Task: estimate the MACE-MPA-0+D3(BJ) (machine-learned potential) result for CuBiPCl in P3m1 (remark: doubtful: it relaxed to a cell whose proportions differ from the given one's by over 8%; without LO-TO splitting).
Answer: ω$_{max}$(Γ) 226 cm⁻¹

Q: What does MACE-MPA-0 (machine-learned potential) give for NaCdSb in Pnma (remark: without LO-TO splitting)?
A: The ω$_{max}$(Γ) is 137 cm⁻¹.

Q: What does DFT-PBE give for a sheet of ZnGeCl6 (remark: without LO-TO splitting)?
A: The ω$_{max}$(Γ) is 332 cm⁻¹.

Task: estimate the DFT-PBE result for Mg$_3$ZnO$_4$ in Pm$\bar{3}$m (remark: without LO-TO splitting).
Answer: ω$_{max}$(Γ) 506 cm⁻¹

Q: What does DFT-PBEsol give for beta-quartz silica ((0001) biaxial strain, ε = +1.6%) (remark: without LO-TO splitting)?
A: The ω$_{max}$(Γ) is 1162 cm⁻¹.
In the lab, unstrained SiO2 (rutile (stishovite), P42/mnm) shows a highest zone-centre phonon of 967 cm⁻¹ (Raman scattering).

Task: estimate the PBE+D3(BJ) result for MgCdTe$_2$ in P$\bar{4}$m2 (-1.2% [001] uniaxial strain) (remark: without LO-TO splitting).
Answer: ω$_{max}$(Γ) 273 cm⁻¹

Task: estimate the PET-OMat-S (machine-learned potential) result for ScCuSTe in Pmm2 (-3% [001] uniaxial strain) (remark: without LO-TO splitting).
Answer: ω$_{max}$(Γ) 368 cm⁻¹

Q: What does DFT-PBEsol give for Mg$_2$SSe in P$\bar{4}$m2 ((001) biaxial strain, ε = +1%) (remark: without LO-TO splitting)?
A: The ω$_{max}$(Γ) is 319 cm⁻¹.

Task: estimate the SevenNet-l3i5 (machine-learned potential) result for GeSi5C6 in P3m1 (-3% biaxial strain in the (0001) plane) (remark: without LO-TO splitting).
Answer: ω$_{max}$(Γ) 897 cm⁻¹

Task: estimate the PET-OMat-S (machine-learned potential) result for LiCu2 in P-3m1 (remark: without LO-TO splitting).
Answer: ω$_{max}$(Γ) 410 cm⁻¹

Task: estimate the PET-OMat-S (machine-learned potential) result for MnNiAsBr in P3m1 (remark: without LO-TO splitting).
Answer: ω$_{max}$(Γ) 243 cm⁻¹

Q: What does GFN1-xTB (tight binding) give for Ti$_5$C$_2$N$_3$ in C2/m (remark: without LO-TO splitting)?
A: The ω$_{max}$(Γ) is 569 cm⁻¹.

Q: What does MACE-MPA-0+D3(BJ) (machine-learned potential) give for YSc$_2$N$_3$ in P$\bar{3}$m1 ((0001) biaxial strain, ε = -1.6%) (remark: without LO-TO splitting)?
A: The ω$_{max}$(Γ) is 663 cm⁻¹.

Q: What does MACE-MPA-0 (machine-learned potential) give for Ta$_3$WSi$_8$ in Immm (remark: without LO-TO splitting)?
A: The ω$_{max}$(Γ) is 368 cm⁻¹.

Task: estimate the DFT-PBEsol result for hcp Ag in P63/mmc (remark: without LO-TO splitting).
Answer: ω$_{max}$(Γ) 178 cm⁻¹

Task: estimate the DFT (LDA) result for MgZnO$_2$ in P3m1 ((0001) biaxial strain, ε = +1.5%) (remark: without LO-TO splitting).
Answer: ω$_{max}$(Γ) 543 cm⁻¹

Q: What does MACE-MPA-0+D3(BJ) (machine-learned potential) give for In$_3$GaP$_4$ in P$\bar{4}$3m (-3% [110] uniaxial strain) (remark: without LO-TO splitting)?
A: The ω$_{max}$(Γ) is 336 cm⁻¹.

Q: What does MACE-MPA-0 (machine-learned potential) give for SrPbTiSnSe$_6$ in F$\bar{4}$3m (remark: without LO-TO splitting)?
A: The ω$_{max}$(Γ) is 224 cm⁻¹.

Q: What does GFN1-xTB (tight binding) give for PbC$_{11}$ in P$\bar{6}$m2 (remark: without LO-TO splitting)?
A: The ω$_{max}$(Γ) is 2446 cm⁻¹.

Q: What does Stillinger-Weber (force field) give for Cd2SSe in P3m1 (-1.5% uniaxial strain along [0001]) (remark: without LO-TO splitting)?
A: The ω$_{max}$(Γ) is 366 cm⁻¹.

Task: estimate the DFT-PBEsol result for Ba2ZrTiO6 in Fm-3m (remark: without LO-TO splitting).
Answer: ω$_{max}$(Γ) 771 cm⁻¹

Task: estimate the DFT-PBEsol result for InGaPAs in P3m1 ((0001) biaxial strain, ε = -2.4%) (remark: without LO-TO splitting).
Answer: ω$_{max}$(Γ) 325 cm⁻¹

Task: estimate the MACE-MPA-0+D3(BJ) (machine-learned potential) result for Mo$_2$SSe$_2$Te in P3m1 (remark: without LO-TO splitting).
Answer: ω$_{max}$(Γ) 389 cm⁻¹

Q: What does DFT (LDA) give for Ga$_2$CS in P3m1 (+3% equibiaxial strain in (0001), other strain components zero) (remark: without LO-TO splitting)?
A: The ω$_{max}$(Γ) is 629 cm⁻¹.